Simulation summary

Formula & Symmetry & System & Theory & Remark & Result & observed \\
\hline
NbRu2Be & Fm-3m & (211) surface & r2SCAN & - & surface energy per unit area 2.75 J m⁻² & - \\
I$_5$PSr$_4$ & C2/m, no. 12 & - & the study of doping limits (r²SCAN+rVV10, against HSE06's band edges) & - & n-type Fermi-level limit below E$_C$ -0.85 eV; p-type doping limit relative to the valence band maximum 0.70 eV; lower of the n-type and p-type doping limits -0.85 eV & - \\
BFe$_6$Ga$_2$ & Fm$\bar{3}$m, no. 225 & - & r2SCAN & - & magnetic moment per atom 1.63 μB per atom & - \\
AlN & F-43m & - & HSE06 & - & magnetic moment per atom 0.00 μB per atom & - \\
Bi24OsSb7S48 & P1 & - & r²SCAN+rVV10 & - & volume 26.1 Å³ per atom & - \\
P$_2$SrZn$_2$ & P$\bar{3}$m1, no. 164 & (10$\bar{1}$1) surface plane & r2SCAN & - & surface energy per unit area 0.48 J m⁻² & - \\
Ag$_2$SnTe$_4$Zn & I$\bar{4}$, no. 82 & - & evGW0 & - & calculated band gap 0.96 eV & - \\
HfMoNb$_2$ & Fm$\bar{3}$m, no. 225 & (211) surface plane & r2SCAN & - & surface energy per unit area 2.35 J m⁻² & - \\
Ba$_2$CaO$_6$Te & Fm$\bar{3}$m, no. 225 & neutral vacant O site (VO) & HSE06 & - & change in total cell magnetization due to one vacancy 0.00 Bohr magnetons & - \\
P$_2$Sc$_3$ & Pnma, no. 62 & - & r²SCAN+rVV10 & - & volume 18.8 Å³ per atom & - \\
SmMoO4F & P21/c & - & HSE06 & 4f levels left out & calculated lowest direct bandgap 5.60 eV & - \\
Mo$_2$RuTe$_4$ & P1, no. 1 & - & r²SCAN+rVV10 & - & ΔH$_f$ -0.32 eV atom⁻¹ & - \\
Mg$_{24}$PbTe$_{32}$Zn$_7$ & P$\bar{4}$3m, no. 215 & - & HSEsol & - & magnetic moment per atom 0.00 μB per atom & - \\
CO$_2$ & R$\bar{3}$c, no. 167 & - & an optimally tuned hybrid & - & calculated band gap 11.71 eV & - \\
NP-LaPdSn & - & (101) surface plane & r²SCAN+rVV10 & - & WF 2.87 eV & - \\
In$_2$IrO$_6$ & P321, no. 150 & neutral vacant O site (VO) & r2SCAN & - & change in total cell magnetization due to one vacancy 0.33 Bohr magnetons & - \\
NTi$_6$ & P$\bar{3}$1m, no. 162 & (10$\bar{1}$0) surface plane, slab: large & r2SCAN & - & DFT-r2SCAN adsorption energy of atomic chlorine -2.68 eV; ΔE$_{ads}$(OH) at the r²SCAN level -2.08 eV; ΔE(Cl*) − ΔE(OH*) computed with r2SCAN -0.599 eV & - \\
O$_5$Sr$_3$Zr & I4/mcm, no. 140 & - & G₀W₀@r²SCAN & - & calculated QP gap at the G0W0 level 4.71 eV & - \\
Ba$_3$Fe$_3$NbO$_{14}$Si$_2$ & P321, no. 150 & (10$\bar{1}$0) surface plane & r²SCAN+U & - & ionization energy 5.61 eV & - \\
CaNi4O8 & R-3m & - & r²SCAN+U & - & ΔV/V$_0$ on Li insertion -2.8 %; V$_{avg}$ for Li intercalation 3.38 V; decomposition energy after filling with lithium (negative if stable) 43 meV atom⁻¹; moles of Li atoms taken up per mole of host formula units 2; mean lithium binding energy at interstitial sites 3.38 eV & - \\
Na2TiGeO5 & P4/nmm & - & r2SCAN & - & volume 12.6 Å³ per atom & volume 12.71 Å³/atom (diffraction) \\
chalcopyrite BeSnAs2 & I-42d & - & HSE06 & - & calculated lowest direct bandgap 1.55 eV; calculated band-gap energy (incl. SOC) 1.21 eV & - \\
27R-SiC & R3m & - & r²SCAN, harmonic & - & lowest zone-centre optical mode frequency calculated with r2SCAN (negative if imaginary) 103 cm-1; highest Γ-point phonon frequency without LO-TO splitting (r2SCAN) 963 cm-1; lowest phonon frequency at cell-doubling wave vectors from r2SCAN (negative values denote imaginary modes) 53 cm-1; phonon ω$_{min}$ (r2SCAN, negative if imaginary, else 0) 0 cm-1; r²SCAN maximum phonon frequency ω$_{max}$ 978 cm-1; avg. phonon freq. (DFT, r2SCAN) 602 cm-1 & SiC (3-layer polytype, F-43m): highest zone-centre phonon 795 cm⁻¹ (Raman) \\
CLiN & Pnma, no. 62 & - & HSE06 & - & calculated lowest direct bandgap 6.81 eV & - \\